With DFT-r2SCAN, we obtain for PbAs (No. 194) (remark: doubtful: it includes the strain energy of another functional's geometry) an energy relative to the C2/m phase of 55.30 meV per atom.

Calculations on C5H10N2Te2 (No. 15) with r²SCAN+D3(BJ) yield a mean atomic volume of 10.7 A^3/atom.

Calculations on HgMgCd4Se4Te2 (No. 25) (at a pressure of 1.5 GPa) with mTASK yield a computed Eg of 1.59 eV.

Calculations on TbCuAs2 (P4/nmm) with DFT-r2SCAN yield an electronic density of states near the Fermi level (within about 0.2 eV) of 1.222 states/eV per atom, a spin polarization around the Fermi energy of -80.69 % and a max. atomic spin moment ms of 5.992 μB.

Calculations on Zr2Ag (Cmmm) with EAM (force field) yield a mean atomic volume of 21.4 A^3/atom. Measurements on Zr2Ag (I4/mmm) find a volume of 21.08 Å³/atom (diffraction).

Calculations on U2Co3Si (P63/mmc) (+3.6% biaxial strain in the (0001) plane, other dimensions held) with DFT-r2SCAN yield an electronic density of states near the Fermi level (within about 0.4 eV) of 1.026 states/eV per atom, a spin polarization around the Fermi energy of 24.57 % and a max. atomic spin moment ms of 1.258 μB.

Calculations on ordered TiS0.2Se1.8 (No. 156) with HISS+SOC yield a computed Eg of 0.00 eV.

Calculations on K2SI3Br3 (No. 42) with DFT-HSE06 yield an E_f of -0.73 eV/atom.

With DFT-HSE06, we obtain for IrSr2Ge (No. 160) (remark: doubtful) a mean carrier speed at the Fermi energy of 4.257 10⁵ m/s.

Calculations on ordered AlP0.5As0.5 (No. 160) (-2.4% biaxial (10-10) strain at constant perpendicular cell length) with DSH yield a computed lowest direct bandgap of 2.967 eV.

Calculations on Cu2ZnGeSTe3 (Cm) with DFT-PBEsol yield an electronic density of states near the Fermi level (within about 0.4 eV) of 0.146 states/eV per atom.

Calculations on AgRb2Br7 (No. 139) with DD-RSH-CAM yield a computed Eg of 1.46 eV.

Calculations on C6Br6 (P21/c) with r²SCAN+D4+SOC yield a directionally averaged hole effective mass (harmonic mean) of 2.335 m0.

Calculations on Ga4Co4Fe4NbTa3 (No. 215) (at a pressure of 4 GPa) with DFT-r2SCAN yield a magnetic moment of 0.25 μ_B/atom.

With SevenNet-l3i5 (machine-learned potential), we obtain for Ni8VNb (No. 47) a compression modulus of 200 GPa.

With r²SCAN+D3(BJ), we obtain for chlorothiazide (C7H6ClN3O4S2) (No. 1) (+0.5% (001) biaxial strain) an E(ε) − E(0) of -0.054 meV per atom and a direction-averaged in-plane stress σip (positive for tension) of 0.160 GPa.

With DFT-r2SCAN, we obtain for NiAuS2 (No. 13) an E_f of -0.27 eV/atom.

With DFT-r2SCAN, we obtain for TiCdRb2O4 (No. 82) (lattice fixed to that of K2CdTiO4) a computed lowest direct bandgap of 4.065 eV.

Calculations on bcc argon (No. 229) with r²SCAN+D3(BJ) (remark: doubtful) yield a directionally averaged hole effective mass (harmonic mean) of 2.879 m0.

Calculations on Zn5Be2S7 (No. 160) with DFT-HSE06 yield a computed Eg of 3.70 eV.

With SCAN, we obtain for InPd7 (No. 139) an electronic density of states near the Fermi level (within about 0.2 eV) of 1.203 states/eV per atom.

Calculations on Ni3CoNb2 (No. 65) with PET-OMat-S (machine-learned potential) (remark: without LO-TO splitting) yield a top zone-centre optical mode of 242 cm⁻¹.

With DFT-PBEsol, we obtain for In5GaN5As (Cm) (+2% biaxial strain in the (001) plane, other dimensions held) an electronic density of states near the Fermi level (within about 0.4 eV) of 0.077 states/eV per atom, an E(ε) − E(0) of 9.962 meV per atom and a direction-averaged in-plane stress σip (positive for tension) of 4.818 GPa.

With r²SCAN+D3(BJ)-ATM, we obtain for W3Ti2O12 (No. 60) (lattice fixed to that of In2W3O12) a magnetic moment of 0.12 μ_B/atom.